| crystal | symmetry | case | functional | remark | result | lab value |
|---|---|---|---|---|---|---|
| cubic calcium peroxide | Pa-3 | - | GGA-PBEsol | - | energy of formation -2.04 eV/atom | CaO2 (C11, I4/mmm): formation enthalpy -2.255 eV/atom (298.15 K) |
| tetragonal YGe2TaO8 | I-4m2 | - | DFT-LDA | - | onset of strong absorption (10 per μm) 4.198 eV; reflectance at 589 nm 13.79 %; refractive index at 589 nm 2.181; extinction coefficient at 589 nm 0.000; refractive index at 193 nm 2.204; extinction coefficient at 193 nm 0.816 | - |
| hexagonal Fe3Ge | - | Ni_Fe defect, 16.7% Ni substitution | GGA-PBEsol | - | density of states within about 0.4 eV of the Fermi level 0.853 states/eV per atom; spin polarisation near the Fermi level -30.99 %; net spin moment of the cell 10.6 μB; largest spin moment on one atom 2.186 μB | - |
| Zr3Ti3CoSe2 | P31m | neutral Se vacancy, 27-atom cell | r²SCAN | - | density of states within about 0.4 eV of the Fermi level 0.891 states/eV per atom | - |
| cubic ordered Hf0.5Zr0.5Ni2 | F-43m | neutral Hf_Zr defect, supercell size: 24 atoms | r²SCAN | - | mean outward shift of the defect site's first shell of neighbours -0.007 Å; largest shift of a host atom 0.007 Å | - |
| monoclinic LaZnC | C2/m | Al_Zn defect, sublattice concentration 1/8 | optB88-vdW | - | density of states within about 0.4 eV of the Fermi level 0.668 states/eV per atom | - |
| monoclinic InGa2As3(100) surface | C2 | film 18.4 angstroms in thickness | GGA-PBEsol | - | surface energy 0.62 J/m2 | - |
| trigonal ZnCd5O6 | P31m | - | B1WC | - | calculated band gap 1.01 eV | ZnCd5O6 (alloy, Fm-3m): optical gap 2.88 eV (film, optical absorption) |
| cubic Ag2AuIn | Fm-3m | - | r²SCAN | - | density of states within about 0.4 eV of the Fermi level 0.256 states/eV per atom | - |
| monoclinic Mg4SnSiO8 | C2/m | - | r²SCAN | - | calculated widest gap near the Fermi level 3.880 eV; calculated gap between filled and empty levels 3.880 eV | - |
| tetragonal ScTi2Ru3 | P4/mmm | Ni_Ru defect (next to 6 Ru and 8 Ti), sublattice concentration 1/12 | r2SCAN+rVV10 | - | substitution energy 0.73 eV | - |
| orthorhombic ZrIrGa2 | Cmcm | - | GGA-PBEsol | - | energy of formation -0.71 eV/atom | - |
| chalcopyrite zinc tin arsenide | I-42d | Fe_Sn defect, sublattice concentration 1/10 | optB88-vdW | - | net spin moment of the cell 4.002 μB; largest spin moment on one atom 3.041 μB | - |
| rutile vanadium dioxide(110) surface | P4_2/mnm | film 6.4 angstroms in thickness | HSE | doubtful | electron affinity 5.22 eV | - |
| zircon-type yttrium orthovanadate | - | Se_V defect, sublattice concentration 1/6 | GGA-PBEsol | - | substitution energy 7.59 eV | - |
| tetragonal Y2IrSi2(100) surface | P4/mbm | film 9.7 angstroms in thickness | optB88-vdW | - | calculated band gap 0.00 eV | - |
| tetragonal LaPtAuSi2(100) surface | P4/nmm | film 12.9 angstroms in thickness | r²SCAN | - | density of states within about 0.2 eV of the Fermi level 0.451 states/eV per atom | - |
| rhombohedral PbSnS2 | R-3m | neutral Pb_S defect (next to 6 Pb), supercell size: 32 atoms | B3LYP | doubtful: the moment doesn't fit the electron count, so bands are partly filled on this k-mesh | calculated gap between filled and empty levels 0.000 eV; net spin moment of the cell 1 μB; largest spin moment on one atom 0.208 μB | - |
| Ca2Pd2Cu | Fdd2 | (100) surface, 7.2 Å film | HSE | - | density of states within about 0.2 eV of the Fermi level 0.327 states/eV per atom | - |
| Nb2TiVO8 | Cmmm | - | r²SCAN | - | density of states within about 0.4 eV of the Fermi level 0.348 states/eV per atom; spin polarisation near the Fermi level 63.60 %; largest spin moment on one atom 1.834 μB | - |
| AgAlO2 | Pna21 | (100) surface, 5.3 Å film | HSE | - | calculated band gap 3.04 eV | bulk AgAlO2 (Pna21): band gap 2.95 eV (powder) |
| trigonal LaCuIn | P31m | Pb_In defect, sublattice concentration 1/9 | HSE | - | substitution energy 0.05 eV | - |
| tetragonal LaYBi | I4/mmm | Sr_La defect, sublattice concentration 1/10 | GGA-PBEsol | - | substitution energy 0.70 eV | - |
| orthorhombic LiCdTi2Al2Ga2 | Fmm2 | - | r²SCAN | - | volume 16.0 Å³/atom | - |
| hexagonal SrCu3(10-10) surface | P6_3/mmc | film 10.8 angstroms in thickness | HSE | doubtful: it includes the strain energy of another functional's geometry | surface energy 1.05 J/m2 | - |
| La2RhSe | R-3m | (11-20) surface, 8.2 Å film | AM05 | - | work function 2.62 eV | - |
| tetragonal SrCa2Zn3(110) surface | P4/mmm | film 10.4 angstroms in thickness | r²SCAN | - | density of states within about 0.2 eV of the Fermi level 0.858 states/eV per atom | - |
| orthorhombic Fe5Co6Si | Immm | - | HSE | - | net moment 2.16 μB/atom | - |
| Sc3Ir2Cu | P4/mmm | (110) surface, 8.9 Å film | HSE03+SOC | doubtful: it includes the strain energy of another functional's geometry | surface energy 1.71 J/m2 | - |
| tetragonal Sr2AgZn | P4/mmm | - | SevenNet-l3i5 (machine-learned potential) | - | volume 30.9 Å³/atom | - |
| rhombohedral NiSnF6 | R-3 | In_Sn defect, sublattice concentration 1/4 | r2SCAN+rVV10 | - | net spin moment of the cell 9 μB; largest spin moment on one atom 1.938 μB | - |
| orthorhombic YPd2Ga(100) surface | Pnma | film 7.3 angstroms in thickness | HSE | doubtful: it includes the strain energy of another functional's geometry | surface energy 1.51 J/m2 | - |